Calculated properties

Hf1 O8 Si1 Ti1 Zr1 (P2), -2% (100) biaxial strain / PBEsol / calculated VBM–CBM gap 2.67 eV
wurtzite MgO (P63mc) / HSE06@PBE / calculated VBM–CBM gap 4.99 eV; vs experiment: MgO (Fm-3m): band gap = 7.83 eV
cubic double perovskite BYNO, lattice fixed to that of Ba2ScNbO6 / PBEsol / calculated VBM–CBM gap 3.10 eV; vs experiment: unstrained Ba2YNbO6 (Fm-3m): band gap = 3.8 eV (powder, diffuse reflectance)
I1 Pb1 Sc1 Se2 (I-4m2), lattice fixed to that of ScSnSe2I / HSEsol / calculated VBM–CBM gap 1.53 eV
ferroelectric LiNbO3 (R3c), started as Cc / HSE06@PBE / calculated VBM–CBM gap 5.46 eV; vs experiment: band gap = 4.0 eV (approximate value)
cesium silver antimony chloride double perovskite / TPSS / calculated VBM–CBM gap 1.47 eV
chalcopyrite zinc tin antimonide, under 4 GPa / LDA / calculated VBM–CBM gap 0.00 eV; vs experiment: ZnSnSb2 (chalcopyrite, I-42d) at ambient pressure: band gap = 0.4 eV (298 K)
gamma-TaNO / PBEsol / calculated VBM–CBM gap 2.19 eV; vs experiment: optical gap = 2.15 eV (roughly, at an unstated temperature)
Al1 As1 B1 N1 (P-6m2), lattice fixed to that of AlBNP / PBE0 / calculated VBM–CBM gap 1.51 eV
Ba1 O6 Pb1 Sn2 (P4/mmm), +0.8% [110] uniaxial strain / PBEsol / calculated VBM–CBM gap 1.07 eV
beta-silicon carbide / PBE / calculated VBM–CBM gap 1.37 eV; vs experiment: band gap = 2.3 eV (β, sphalerite, 298 K)
chromium trioxide (CrO3) (Ama2), +1% [100] uniaxial strain / PBE+D3(BJ) / calculated VBM–CBM gap 1.95 eV; vs experiment: unstrained CrO3 (Ama2): optical gap = 2.0 eV (crystalline)
cubic perovskite barium zirconate, -2.25% (001) biaxial strain / GW (G₀W₀@PBEsol) / calculated VBM–CBM gap 4.67 eV; vs experiment: unstrained BaZrO3 (cubic perovskite, Pm-3m): band gap = 4.8 eV (powder, UV-visible spectroscopy)
Mo1 N2 O2 Ti1 (C2/m), -1% (010) biaxial strain / PBEsol / calculated VBM–CBM gap 1.53 eV
La3 Nb1 O14 Ta1 Y3 (P1), +1.6% (001) biaxial strain / PBEsol / calculated VBM–CBM gap 3.25 eV
As2 Ga1 Hg1 Zn1 (P2/m) / r2SCAN / calculated VBM–CBM gap 0.00 eV
Ag1 Cl8 Cu1 Sc2 (P-4), +4.5% (110) biaxial strain / PBE / calculated VBM–CBM gap 2.08 eV
BaCaTi2O6 (P4/mmm), P4/mmm order with 33% unlike pairs / PBE / calculated VBM–CBM gap 1.89 eV
HfZrVRe3 (P63mc), -1.5% biaxial strain in the (0001) plane / LAK / calculated VBM–CBM gap 0.00 eV
SnGeSiN4 (Pm), +2% biaxial strain in the (001) plane / HSE06@PBE / calculated VBM–CBM gap 2.68 eV
Ag1 Mo1 (Pm-3m) / RPBE / calculated VBM–CBM gap 0.00 eV
alpha-quartz silica, under biaxial strain of +3% in the (0001) plane, other dimensions fixed / PBE / calculated VBM–CBM gap 5.45 eV; vs experiment: unstrained SiO2 (quartz, P3121): band gap = 9.0 eV (approximate)
C2 Ge1 Si1 (P3m1) / GW (G₀W₀@PBEsol) / calculated VBM–CBM gap 2.45 eV
wurtzite gallium nitride (P63mc) / LDA / calculated VBM–CBM gap 1.95 eV; vs experiment: band gap = 3.4 eV (wurtzite, optical)